{"formula": "NbO₆Sr₂Ti", "sg": "P4/mmm", "xc": "DFT-PBEsol", "remark": "without LO-TO splitting", "highest-frequency Γ mode without LO–TO splitting [cm⁻¹]": 679}
{"formula": "Mn₃O₆Te", "sg": "R3", "xc": "MACE-MPA-0 (machine-learned potential)", "remark": "without LO-TO splitting", "highest-frequency Γ mode without LO–TO splitting [cm⁻¹]": 620}
{"formula": "3C-CSi", "sg": "F4̄3m", "case": "+1% equibiaxial strain in (001)", "xc": "DFT-PBEsol", "remark": "without LO-TO splitting", "highest-frequency Γ mode without LO–TO splitting [cm⁻¹]": 776, "observed": "unstrained CSi (3C (zinc blende), F-43m): highest zone-centre phonon 797.5 cm⁻¹ (292 K, FTIR reflectance)"}
{"formula": "ZrOS", "sg": "F-43m", "xc": "MACE-MPA-0 (machine-learned potential)", "remark": "without LO-TO splitting", "highest-frequency Γ mode without LO–TO splitting [cm⁻¹]": 368}
{"formula": "PbSiSn", "sg": "Cm", "xc": "PET-OMat-S (machine-learned potential)", "remark": "without LO-TO splitting", "highest-frequency Γ mode without LO–TO splitting [cm⁻¹]": 409}
{"formula": "Cl₄Hf", "sg": "P2/c", "case": "-1% strain applied along the [100] axis", "xc": "PBE+D3(BJ)", "remark": "without LO-TO splitting", "highest-frequency Γ mode without LO–TO splitting [cm⁻¹]": 385}
{"formula": "MgH2", "sg": "Pnma", "xc": "DFT-PBEsol", "remark": "without LO-TO splitting", "highest-frequency Γ mode without LO–TO splitting [cm⁻¹]": 1233}
{"formula": "Hf5ZrN6", "sg": "P2/m", "xc": "PET-MAD-S 1.6 (machine-learned potential)", "remark": "without LO-TO splitting", "highest-frequency Γ mode without LO–TO splitting [cm⁻¹]": 515}
{"formula": "MoReS₄", "case": "2D form", "xc": "PET-OMAD-S (machine-learned potential)", "remark": "without LO-TO splitting", "highest-frequency Γ mode without LO–TO splitting [cm⁻¹]": 405}
{"formula": "Co₃Ir₃MoNb", "sg": "Pm", "xc": "MACE-MPA-0 (machine-learned potential)", "remark": "without LO-TO splitting", "highest-frequency Γ mode without LO–TO splitting [cm⁻¹]": 218}
{"formula": "1T-HfSe₂", "sg": "P3̄m1", "case": "+2% equibiaxial strain in (0001)", "xc": "PBE+rVV10L", "remark": "without LO-TO splitting", "highest-frequency Γ mode without LO–TO splitting [cm⁻¹]": 204}
{"formula": "Li₂O₆SbTa", "sg": "P4/m", "xc": "DFT-PBE", "remark": "without LO-TO splitting", "highest-frequency Γ mode without LO–TO splitting [cm⁻¹]": 838}
{"formula": "CuAg2Sn", "sg": "Fm-3m", "xc": "SevenNet-l3i5 (machine-learned potential)", "remark": "without LO-TO splitting", "highest-frequency Γ mode without LO–TO splitting [cm⁻¹]": 119}
{"formula": "litharge (OPb)", "case": "-1.5% (001) biaxial strain, out-of-plane dimension fixed", "xc": "DFT (LDA)", "remark": "without LO-TO splitting", "highest-frequency Γ mode without LO–TO splitting [cm⁻¹]": 459}
{"formula": "ordered Cd₀.₅Zn₀.₅Se", "sg": "R3m", "case": "+1% equibiaxial strain in (0001)", "xc": "PET-OMAD-S+D3(BJ) (machine-learned potential)", "remark": "without LO-TO splitting", "highest-frequency Γ mode without LO–TO splitting [cm⁻¹]": 220}
{"formula": "Al₄Ir₃Rh", "sg": "Im3̄m", "xc": "PET-OMat-S (machine-learned potential)", "remark": "without LO-TO splitting", "highest-frequency Γ mode without LO–TO splitting [cm⁻¹]": 336}